DFT results

Calculations on an isolated sheet of TaSe$_{2}$ (tantalum diselenide) (P6$_{3}$/mmc) (1 ML) with WC (remark: doubtful: it includes the strain energy of another functional's geometry) yield a cleavage energy of 0.06 J m⁻².

Calculations on a neutral Ti vacancy in half-Heusler SnPtTi (F$\bar{4}$3m) (24-atom host supercell, chemical potentials taken from the elemental phases) with MACE-MPA-0+D3(BJ) (machine-learned potential) yield a formation enthalpy of 3.05 eV.

Calculations on Ga$_{4}$In$_{4}$AsP$_{7}$ (Pm) with DFT (r2SCAN) yield a crystal density of 4.608 g/cm³, an average distance from each atom to its closest neighbor of 2.423 Å, a unit-cell parameter a of 9.877 Å, a cell length b of 4.027 Å, a lattice constant c of 9.889 Å and an angle β between the conventional lattice vectors a and c of 109.3 °.

Calculations on substitutional Nb on the Ti site in AlTaTiC (P$\bar{3}$m1) (with 25% niobium) with LAK yield a density of electronic states g(E) within roughly 0.4 eV on either side of the Fermi level of 0.292 states/eV per atom.

With DFT-PBE, we obtain for a (100) slab of rutile vanadium dioxide (d$_{slab}$ = 9.2 Å) an E$_{surf}$ of 0.46 J m⁻².

With DFT (LDA), we obtain for a neutral N vacancy in anti-NiAs-type niobium nitride (N-rich limit, 36-atom supercell) (remark: doubtful: it includes the strain energy of another functional's geometry) a formation enthalpy of 4.15 eV.

With r²SCAN+D3(BJ), we obtain for substitutional Ti on the Hf site in Zr$_{2}$HfS$_{6}$ (P$\bar{3}$m1) (1 in every 4 substituted) a unit-cell parameter a of 3.637 Å, a lattice constant c of 17.49 Å, a mean distance between the dopant and its 6 nearest neighbours of 2.468 Å and a relative change in volume per atom of -1.140 %.

When undoped ZrTiO4 (alloy, Pbcn) is measured, the band gap is 3.65 eV (diffuse reflectance at room temperature). Calculations on a neutral Zr vacancy in ZrTiO$_{4}$ (zirconium titanate) (I$\bar{4}$m2) (30-atom simulation cell, -1% equibiaxial strain parallel to (001)) with DFT-PBEsol yield a computed widest gap in the density of states around E$_{F}$ of 2.190 eV and a computed highest occupied to lowest unoccupied eigenvalue gap of 0.000 eV.

Calculations on L12 PtPd$_{3}$ with PET-OMat-S (machine-learned potential) yield a volume per atom of 15.3 Å3/atom.

Calculations on Sn$_{2}$NiFe (P6/mmm) with DFT (LDA) yield a net magnetization of 0.42 μB per atom.

With DFT-PBE, we obtain for substitutional Al on the Ge site in GeSi$_{5}$ (P2/m) (1 in every 4 substituted) (remark: doubtful: it includes the strain energy of another functional's geometry) a ΔE$_{sub}$ of 0.71 eV.

Calculations on a (11$\bar{2}$0) slab of InAlAsBi (R3m) (d$_{slab}$ = 11.2 Å) with RPBE (remark: doubtful: it includes the strain energy of another functional's geometry) yield an E$_{surf}$ of 0.34 J m⁻².

With PET-OMat-S (machine-learned potential), we obtain for substitutional Si on the Ga site in GaInSc$_{2}$O$_{6}$ (R3) (1 in every 4 substituted) a ΔE$_{sub}$ of -1.35 eV.

With DFT-PBEsol, we obtain for AlBP$_{2}$ (C2/m) a unit-cell parameter a of 11.88 Å, a cell length b of 3.417 Å, a lattice constant c of 6.209 Å, a crystal density of 2.663 g/cm³, an average distance from each atom to its closest neighbor of 2.007 Å and an angle β between the conventional lattice vectors a and c of 99.04 °.

Calculations on Mg2CdZn3O6 (R3) with DFT (r2SCAN) yield a computed widest gap in the density of states around E$_{F}$ of 1.743 eV and a computed highest occupied to lowest unoccupied eigenvalue gap of 1.743 eV.

With PBE+D3(BJ), we obtain for a (110) slab of chalcopyrite silver gallium sulfide (d$_{slab}$ = 10.2 Å) an electron affinity χ of 4.36 eV.

With SevenNet-l3i5 (machine-learned potential), we obtain for the (10-11) surface of CaZn2Sb2 (P-3m1) (3.5 Å film) an E$_{surf}$ of 0.37 J m⁻².

Calculations on Cd$_{3}$ZnTe$_{2}$Se$_{2}$ (Fmm2) with hybrid DFT (HSE06) yield a computed E$_{gap}$ of 1.34 eV.

Calculations on InAlSO2 (P1) with WC yield a conduction-band effective mass of 0.25 mₑ.

Calculations on pyrite-type NiS2 (Pa-3) with DFT (LDA) yield a density of electronic states g(E) within roughly 0.4 eV on either side of the Fermi level of 0.708 states/eV per atom.

Calculations on a neutral Hg-on-Al antisite in HgAl2Se4 (I41/amd) (28-atom cell) with DFT-PBE yield an average outward displacement of the defect's nearest neighbors of 0.186 Å and a max. displacement of host atoms of 0.225 Å.

With DFT-PBEsol, we obtain for Ga$_{3}$As$_{2}$Sb (P3m1) (remark: doubtful: it includes the strain energy of another functional's geometry) an E$_{form}$ of -0.21 eV per atom.

With SCAN, we obtain for MoW$_{3}$GeSi$_{7}$ (Amm2) a density of electronic states g(E) within roughly 0.4 eV on either side of the Fermi level of 0.112 states/eV per atom.

With PBEsol+D3, we obtain for a (010) slab of sinoite (disilicon dinitride oxide) (d$_{slab}$ = 8.3 Å) a computed minimum direct band gap of 3.092 eV.